Sn4S5Se3 (P3m1)
functional: DFT (LDA)
volume per atom: 22.8 A^3/atom

C15 CaPt2 (Fd-3m), at 1.5 GPa
functional: DFT-r2SCAN
volume per atom: 18.5 A^3/atom

TaNb₂VO₁₀ (#6), +1.5% uniaxial strain along [100]
functional: PET-OMAD-S+D3(BJ) (machine-learned potential)
volume per atom: 11.3 A^3/atom

Sr2TiSnO6 (Fm-3m)
functional: DFT-PBE
volume per atom: 13.2 A^3/atom

strontium nickel molybdate (#225), +1% biaxial strain in the (001) plane
functional: PET-OMat-S (machine-learned potential)
volume per atom: 12.7 A^3/atom
expt.: unstrained Sr2NiMoO6 (I4/m): volume = 12.16 Å³/atom (diffraction)

half-Heusler titanium cobalt antimonide
functional: PET-MAD-S 1.6+D3(BJ) (machine-learned potential)
volume per atom: 16.3 A^3/atom

Cu₄SnP₁₀ (#160)
functional: DFT-PBE
volume per atom: 18.7 A^3/atom

NaNdS2 (R-3m), +1% biaxial strain in the (0001) plane
functional: r2SCAN+D3(BJ)-ATM
volume per atom: 24.1 A^3/atom

Li₈GeO₆ (#185), -1% uniaxial strain along [1-100]
functional: DFT-PBEsol
volume per atom: 9.2 A^3/atom
expt.: unstrained Li8GeO6 (P63cm): volume = 9.37 Å³/atom (diffraction)

Pb₅SSe₄ (#139), -0.75% biaxial strain in the (110) plane
functional: DFT-PBEsol
volume per atom: 27.5 A^3/atom

HgZnSTe (#156), +1.5% biaxial strain in the (0001) plane
functional: PET-OMat-S (machine-learned potential)
volume per atom: 28.8 A^3/atom

titania (#62)
functional: MACE-MPA-0+D3(BJ) (machine-learned potential)
volume per atom: 17.0 A^3/atom
expt.: TiO2 (P42/mnm): volume = 10.41 Å³/atom (diffraction)